Simulation summary

[PBE0] F6GeLiRb (space group P312): calculated Eg = 9.4 eV
[r2SCAN+SOC] CrFe3Se4 (space group P-43m) (remark: doubtful): calculated Eg = 0.0 eV
[DFT (PBEsol)] CoFe3Ni4 (space group C2/m): calculated Eg = 0.0 eV
[HSE06+D3] C8H4P2 (space group P2_1/c): calculated Eg = 2.8 eV
[HSEsol] W2Ru5Ni (space group Amm2), +2% biaxial strain in the (001) plane, other dimensions held: calculated Eg = 0.0 eV
[r2SCAN+rVV10] Ag2GeMgSe4 (space group C2): calculated Eg = 0.9 eV
[hybrid DFT (HSE06)] α-Mg2V2O7 (space group P21/c): calculated Eg = 4.9 eV
[DFT (r2SCAN)] cubic perovskite O3SrTa, +4.5% biaxial strain in the (110) plane, other dimensions held: calculated Eg = 0.0 eV
[hybrid DFT (HSE06)] Mo4TeS7 (space group R3m): calculated Eg = 1.5 eV
[HSEsol] indium sesquioxide (In2O3) (space group Cmc2_1): calculated Eg = 2.6 eV [lab value: In2O3 (cubic bixbyite, Ia-3): band gap 2.9 eV]
[DFT (PBEsol)] cadmium hafnate (CdHfO3) (space group R3), R3 order with 88% unlike pairs: calculated Eg = 2.4 eV
[B1WC] BiKMg2RbSb (space group Pmm2): calculated Eg = 1.4 eV
[HSE06+D3(BJ)] C2H6Br5SeTa (space group Cmc2_1), on the lattice of C2H6Cl5SeTa: calculated Eg = 2.8 eV
[hybrid DFT (HSE06)] CdS6Zn5 (space group R3), +3% uniaxial strain along [11-20]: calculated Eg = 3.0 eV
[hybrid DFT (HSE06)] Ag2Cl2I2Mg (space group I4/mmm), at 1.5 GPa: calculated Eg = 2.7 eV
[PBE0] CdPb3S4 (space group R-3m), on the lattice of Pb3CdSe4: calculated Eg = 1.9 eV
[MGGAC] Li2SiTe3 (space group P31m): calculated Eg = 0.6 eV
[v2-sregTM] LiYbAg2Sb2 (space group P-3m1) (remark: 4f levels left out): calculated Eg = 0.0 eV
[GFN1-xTB (tight binding)] C3Si2 (space group C2/m): calculated Eg = 1.3 eV
[rev-vdW-DF2] Sn3Ta2SSe9 (space group P3m1): calculated Eg = 0.0 eV
[BEEF-vdW] CoCuAl2 (space group P4/mmm): calculated Eg = 0.0 eV
[hybrid DFT (HSE06)] α-niobium dioxide (space group I4_1/a), at 1.5 GPa: calculated Eg = 1.5 eV [lab value: NbO2 (I41/a) at ambient pressure: band gap 0.88 eV]
[HSE06+D3] C6H17BiN2O5 (space group P-1): calculated Eg = 2.8 eV
[hybrid DFT (HSE06)] zinc-blende SiGe (space group F-43m), +2% uniaxial strain along [001], other dimensions held: calculated Eg = 1.0 eV [lab value: Si0.5Ge0.5 (alloy, amorphous): optical gap 1.45 eV (film, hydrogenated a-Si,Ge:H, about 50 at.% Ge, glow discharge, Tauc plot)]
[GW (G0W0@r2SCAN)] C14H8Se2 (space group P2_1/c), -1% biaxial strain in the (100) plane: calculated Eg = 4.1 eV
[DFT (PBEsol)] AsMnW (space group P4/nmm) (remark: not the ground state): calculated Eg = 0.0 eV
[hybrid DFT (HSE06)] AsAu3H3La3P2 (space group R3): calculated Eg = 0.6 eV
[DFT (r2SCAN)] Mo3Co2NiSi3 (space group P3m1), -1% uniaxial strain along [1-100]: calculated Eg = 0.0 eV
[hybrid DFT (HSE06)] Ir2Si2Zr (space group I4/mmm): calculated Eg = 0.0 eV
[hybrid DFT (HSE06)] As4Nb3Se4Ta (space group C2): calculated Eg = 0.0 eV
[hybrid DFT (HSE06)] HfN8Si5 (space group I-4), +2% biaxial strain in the (001) plane: calculated Eg = 4.7 eV
[hybrid DFT (HSE06)] MgPb3SnTe5 (space group R3m): calculated Eg = 0.9 eV